First-principles data

At the TASK level, monoclinic CH3Cl in P21/c (remark: doubtful: the cells may differ in a second way, such as a distortion that only some of them made, so their differences needn't come from the stated change) shows an electron band mass of 1.66 m_0.
According to rVV10, triclinic C14H14N4O4 in P-1 (under biaxial strain of +3% in the (001) plane, other dimensions fixed) (remark: doubtful) has an electron band mass of 3.77 m_0.
According to PBEsol, orthorhombic Cs2SiAsP in Ima2 has an electron band mass of 0.54 m_0.
According to PBEsol, Cs2PtI6 in Fm-3m (+1.5% biaxial strain in the (111) plane, other dimensions held) has an electron band mass of 0.35 m_0.
At the r2SCAN level, Si3Ge2Sn in I-4m2 shows an electron band mass of 0.28 m_0.
At the LDA level, Sr2MgSe3 in P-3m1 shows an electron band mass of 0.38 m_0.
According to r2SCAN+D3(BJ), triclinic C16H4Cl4N4 in P-1 (pressurized to 1 GPa) has an electron band mass of 2.11 m_0.
According to r2SCAN+D3(BJ), hexagonal trifluorophosphine in P63 (pressurized to 2 GPa) (remark: doubtful) has an electron band mass of 1.77 m_0.
At the PBEsol level, open-framework elemental silicon (Si24) (+1.6% strain along [001], no Poisson relaxation) (remark: doubtful: the result may have an error that comes from the set-up or the analysis) shows an electron band mass of 0.28 m_0. In the lab, unstrained Si (Fd-3m) shows an electron mass of 0.26 mₑ (a conductivity mass).
According to PBEsol, triclinic Ag2CdZn3Ga2S8 in P1 (pressurized to 4 GPa) has an electron band mass of 0.16 m_0.
At the GLLB-SC level, tetragonal AlBN2 in P-4m2 (-3% (110) biaxial strain) shows an electron band mass of 0.44 m_0.
According to MN12-SX, Al2SeSCl2 in Pm (remark: doubtful) has an electron band mass of 0.40 m_0.
At the LDA level, rhombohedral CdAl4Sb4Se in R3m shows an electron band mass of 0.09 m_0.
At the r2SCAN level, Au2SiSe3 in Cmc21 (on the lattice of Ag2SiSe3) shows an electron band mass of 0.42 m_0.
At the mBJ level, trigonal BaSr2Ti3O9 in P-3m1 shows an electron band mass of 0.80 m_0.
According to PBEsol, rhombohedral Cs2InBiI6 in R3 (+2.25% [1-100]/[0001] shear strain) (remark: doubtful: the cells may differ in a second way, such as a distortion that only some of them made, so their differences needn't come from the stated change) has an electron band mass of 0.09 m_0.
At the vdW-DF-cx level, orthorhombic NaLi3ZrSe2S2 in Cmm2 (remark: doubtful) shows an electron band mass of 1.08 m_0.
At the PBEsol level, monoclinic CsKLaBiTe4 in P2/m (remark: doubtful) shows an electron band mass of 0.23 m_0.
According to PBEsol, tetragonal boron monophosphide in P42/mnm (remark: doubtful: the gap is so narrow that the bands may be inverted) has an electron band mass of 0.35 m_0. Experimentally, BP (zincblende, F-43m) has an electron mass of 0.67 m_e (300 K).
According to r2SCAN, rhombohedral Na4CdAs2 in R-3m (+2.4% (0001) biaxial strain) has an electron band mass of 0.18 m_0.
According to optB88-vdW, C10H18Br2N4S2Sn in P-1 (+1.2% uniaxial strain along [010]) (remark: doubtful: the cells may differ in a second way, such as a distortion that only some of them made, so their differences needn't come from the stated change) has an electron band mass of 3.91 m_0.
According to rSCAN, trigonal Cs2YScSe4 in P-3m1 has an electron band mass of 0.65 m_0.
At the PBEsol level, Ag2SiSe3 in Cc shows an electron band mass of 0.08 m_0.
At the r2SCAN level, Mg2HfGeO6 in R3 (+3.6% uniaxial strain along [0001], other dimensions held) shows an electron band mass of 0.46 m_0.
At the PBEsol level, pyrite-type GeN2 in Pa-3 (-1% biaxial strain in the (001) plane) shows an electron band mass of 0.51 m_0.
According to AM05, Sr2AlNbO6 in Fm-3m (+3% biaxial strain in the (001) plane) has an electron band mass of 0.91 m_0.
At the PBEsol level, rhombohedral Zn3Al2S5Se in R3 (+2% (0001) biaxial strain) shows an electron band mass of 0.21 m_0.
At the TASK level, rhombohedral C4F6 in R-3m (pressurized to 1.5 GPa) (remark: doubtful) shows an electron band mass of 5.99 m_0.
At the r2SCAN level, orthorhombic Cd3MgS2Te2 in Pmm2 (+1.6% (100) biaxial strain) shows an electron band mass of 0.14 m_0.
According to PBEsol, tetragonal AgHBr2 in I4/mcm has an electron band mass of 0.19 m_0.
At the r2SCAN+D3(BJ)-ATM level, monoclinic C2H6Cd in P21/c (pressurized to 1 GPa) (remark: doubtful) shows an electron band mass of 0.77 m_0.
According to TM, rhombohedral LaInS2 in R-3m (pressurized to 1.5 GPa) has an electron band mass of 1.02 m_0.